{"formula": "iron nickel boride Fe3NiB2", "sg": "Fmm2, #42", "case": "biaxial ε∥ = -2%, (001) plane", "xc": "PET-OMat-S (machine-learned potential)", "cell volume per atom [Å3/atom]": 8.8}
{"formula": "scandium gold germanide ScAuGe", "sg": "P6_3mc, #186", "case": "under 10 GPa pressure", "xc": "PET-MAD-S 1.6 (machine-learned potential)", "cell volume per atom [Å3/atom]": 17.2, "measured": "ScAuGe (P63mc) at ambient pressure: volume 18.34 Å³/atom (diffraction)"}